First-principles data

[DFT (PBE)] Na3BO3 (Cmcm): calculated band gap = 2.47 eV
[r2SCAN meta-GGA] MnFeSb (P63mc): density = 7.82 g/cm³, energy above competing phases = 256 meV/atom, cohesive energy = 3.38 eV/atom, states at Fermi level = 0.29 per eV per atom
[r2SCAN meta-GGA] TiSi (P4/mmm): volume = 14.3 Å³ per atom
[r2SCAN+U] Rb2FeF6 (I4/mmm) (remark: the magnetic order is undecided): largest atomic moment = 3.29 μB, magnetisation = 0.30 T, lead of parallel spins over the best other order = 0.0 meV per magnetic atom
[r2SCAN meta-GGA] CaMg3Se4 (P3m1): volume = 26.7 Å³ per atom
[r2SCANh] InHf2NbO8 (P2): calculated least direct gap = 4.79 eV, energy above competing phases = 28 meV/atom
[vdW-DF-cx] AsTe (P21/c): density = 6.40 g/cm³, energy above competing phases = 80 meV/atom, states at Fermi level = 0.40 per eV per atom
[r2SCAN fit to orders, Monte Carlo] BaFeO3 (R3m), transition: Curie: Curie temperature by the fit to orders = 399 K [experiment: BaFeO3 (phase not stated): Curie temperature 180 K]
[r2SCAN+U, with Eu³⁺ and U = 5 eV] EuGeSbO6 (P312), U: 5, valence: 3: position of the highest filled 4f level by r2SCAN+U = -3.6 eV, position of the lowest empty 4f level by r2SCAN+U = 2.2 eV
[r2SCAN meta-GGA] YNi2 (Fd-3m): density = 7.59 g/cm³, energy above competing phases = 5 meV/atom, cohesive energy = 4.84 eV/atom, states at Fermi level = 0.39 per eV per atom
[PET-MAD, harmonic (on a structure that the potential relaxed and DFT didn't)] BaAu(CN)3 (P4/nmm): lowest optical phonon at Γ (negative if imaginary) by a learned potential = -76 cm⁻¹, highest phonon at Γ without the LO shift by a learned potential = 2166 cm⁻¹, lowest phonon among the waves that double the cell (negative if imaginary) by a learned potential = -85 cm⁻¹, most imaginary phonon (negative, or 0 if there is none) by a learned potential = -85 cm⁻¹, top of the phonon spectrum by a learned potential = 2166 cm⁻¹
[HSE06 hybrid DFT] Ba2TiPoO6 (Fm-3m): calculated least direct gap = 3.35 eV, density = 7.12 g/cm³, energy above competing phases = 29 meV/atom
[HSE06 hybrid DFT] Rb2NiP2 (Imma): calculated band gap = 0.00 eV
[r2SCAN+rVV10] KIn3S4 (R-3m): density = 4.53 g/cm³, energy above competing phases = 52 meV/atom, cohesive energy = 3.53 eV/atom
[r2SCAN+U] double perovskite Ca2CoOsO6: density = 6.16 g/cm³, energy above competing phases = -14 meV/atom, states at Fermi level = 0.23 per eV per atom
[r2SCAN+rVV10] CdMnI4 (I-4): calculated least direct gap = 2.80 eV
[HSE06 hybrid DFT] Ag3CuI4 (P-43m): volume = 34.1 Å³ per atom
[HSE06 hybrid DFT] double perovskite Cs2AgInF6 (Fm-3m): volume = 19.2 Å³ per atom
[PBE force theorem, mean field] LaMgCo4 (F-43m), transition: Curie: mean-field Curie temperature by the force theorem = 819 K
[r2SCAN meta-GGA] BaBeSi2O6 (P21/c): calculated least direct gap = 5.84 eV
[PBEsol+DMFT at 600 K, paramagnetic] CrBO3 (Pnma), double counting: following, kelvin: 600: gap of the paramagnet by DMFT = 2.5 eV, paramagnet's largest lasting local moment along one axis by DMFT = 3.0 μB, largest instantaneous local moment along one axis by DMFT = 3.09 μB
[r2SCAN meta-GGA] CsPbO(CO3) (Pm): volume = 17.6 Å³ per atom
[HSE06 hybrid DFT] Ca3AsCl3 (Pm-3m): calculated least direct gap = 2.73 eV
[DFT (PBE)] GdScS3 (Pnma): volume = 21.7 Å³ per atom [experiment: volume 21.24 Å³/atom (diffraction)]
[r2SCAN+rVV10] P-Cu2WS4: energy of formation = -0.51 eV per atom
[r2SCAN+U] Ti2O2F (C2/c): net moment = 0.00 μB per atom
[DFT (PBE)] hexagonal MnPtGa (P63/mmc): largest atomic moment = 3.61 μB, magnetisation = 0.00 T, size of the spin polarisation at Fermi level = 0.0 %, lead of parallel spins over the best other order = -21 meV per magnetic atom [experiment: net moment 1.1 μB/atom (saturated by a field of about 0.5 T along c, from 2 to 50 K, by magnetometry, on a single crystal)]
[r2SCAN meta-GGA] CaCd2Si2 (I4/mmm): volume = 21.5 Å³ per atom
[r2SCAN meta-GGA] VNi2Rh (I4/mmm): net moment = 0.09 μB per atom
[r2SCAN meta-GGA] CsAsF6 (R-3m): density = 3.81 g/cm³, energy above competing phases = -287 meV/atom, cohesive energy = 3.77 eV/atom
[r2SCAN+rVV10] ZnCN2 (R-3m): volume = 10.5 Å³ per atom [experiment: ZnCN2 (I-42d): volume 13.16 Å³/atom (293 K, diffraction)]
[r2SCAN meta-GGA] BaSr2Ag3P3 (P-62m): density = 5.48 g/cm³, energy above competing phases = 45 meV/atom, cohesive energy = 3.56 eV/atom